Computed values

## tetragonal Sr₂Au₂CoO₂S₂ [I4/mmm]
HISS results
total magnetic moment per atom: 0.33 μB/atom

## MgCu2GeTe4 [I-42m]
vdW-DF-cx results
remark: without LO-TO splitting
maximum zone-center phonon frequency (no LO-TO splitting): 268 cm⁻¹

## HfVS2Te2 [P-3m1]
LDA results
total magnetic moment per atom: 0.21 μB/atom

## tetragonal SrNi₂Si₂N [I4/mmm], +2% uniaxial strain along [100]
HSE06 results
DOS near E_F (about ±0.2 eV): 0.237 states/eV per atom
strain energy: 1.653 meV per atom
uniaxial stress (+ tensile, − compressive): 1.967 GPa

## Cd3Zn2Se2Te3 [R3m], +1.5% biaxial strain in the (0001) plane
GGA-PBEsol results
remark: without LO-TO splitting
maximum zone-center phonon frequency (no LO-TO splitting): 215 cm⁻¹

## HfTaNb2C4 [Cmmm]
SevenNet-l3i5 (machine-learned potential) results
mean atomic volume: 11.6 A^3/atom

## MgZn3S2Se2 [R3m], +1% uniaxial strain along [0001]
MACE-MPA-0 (machine-learned potential) results
strain energy: 0.666 meV per atom
uniaxial stress (+ tensile, − compressive): 0.939 GPa

## tetragonal YTaAs [I4/mmm], +1.5% biaxial strain in the (001) plane
HSE06 results
remark: without LO-TO splitting
maximum zone-center phonon frequency (no LO-TO splitting): 214 cm⁻¹

## tetragonal Fe₂Co [I4/mmm], at 8 GPa
GGA-PBEsol results
mean atomic volume: 10.7 A^3/atom

## monoclinic AgRh₃Cu₆ [Pm]
GGA-PBEsol results
mean atomic volume: 12.7 A^3/atom

## rhombohedral NaClF₆ [R3̄]
HSE06 results
effective mass of electrons: 1.75 m₀

## RuB2 [Pmmn], -0.5% biaxial strain in the (010) plane
HSE06 results
DOS near E_F (about ±0.2 eV): 0.121 states/eV per atom

## rhombohedral LiLaS₂ [R3̄m]
SevenNet-l3i5 (machine-learned potential) results
bulk modulus B_0: 40 GPa

## Rb2ScGaBr6 [R-3]
HSE06 results
min. optical phonon freq. at Γ (imag. as negative): 11.84 cm⁻¹

## tetragonal ordered Mg₀.₅Cd₀.₅Se [P4̄m2]
HSE06 results
remark: doubtful: it includes the strain energy of another functional's geometry
energy of mixing ΔE_mix (reference states: MgSe and CdSe, both in space group F4̄3m): 1.256 meV per atom

## tetragonal Nb₄Mn [I4/m], +1% biaxial strain in the (001) plane
r²SCAN results
calculated energy gap: 0.00 eV

## orthorhombic In₂Al₂NP₃ [Pmm2], -1.5% uniaxial strain along [010]
PET-OMAD-S (machine-learned potential) results
strain energy: 1.617 meV per atom
uniaxial stress (+ tensile, − compressive): -1.820 GPa

## tetragonal Y₂CuSn [P4/mmm]
GAM results
remark: doubtful: it relaxed to a cell whose proportions differ from the given one's by over 8%
heat of formation: -0.33 eV atom⁻¹

## rock-salt YN, +0.5% biaxial strain in the (001) plane
HSE06 results
calculated min. direct gap: 1.542 eV
strain energy: 0.840 meV per atom
average in-plane normal stress (+ tensile, − compressive): 1.827 GPa
experiment: unstrained YN (Fm-3m): smallest direct gap = 1.45 eV (powder, optical absorption edge)

## In2O3 [Pbcn], +1.5% uniaxial strain along [010]
CHGNet 0.3.0 (machine-learned potential) results
mean atomic volume: 12.9 A^3/atom
experiment: unstrained In2O3 (R-3c): volume = 12.61 Å³/atom (diffraction)

## L21 TiCu₂Al
HSE06 results
mean atomic volume: 13.5 A^3/atom
experiment: volume = 13.66 Å³/atom (diffraction)

## Lu2Se3 [C2/m]
PET-OMAD-S (machine-learned potential) results
remark: without LO-TO splitting
maximum zone-center phonon frequency (no LO-TO splitting): 184 cm⁻¹

## tetragonal ordered In₀.₈Al₀.₂As [I4̄m2]
WC results
calculated energy gap: 0.00 eV

## tetragonal LaY₃Sc₄Sb₄ [I4mm]
SevenNet-l3i5 (machine-learned potential) results
Voigt–Reuss–Hill shear modulus: 26.08 GPa
Hill Young's modulus E_H: 69.46 GPa
maximum phonon frequency at Γ (simulation cell): 232.7 cm⁻¹
energy of mixing ΔE_mix (reference states: YScSb and LaScSb, both in space group P4/nmm): 9.166 meV per atom
Hill-averaged Poisson ratio: 0.332
longitudinal sound velocity v_l (polycrystalline): 4.317 km s⁻¹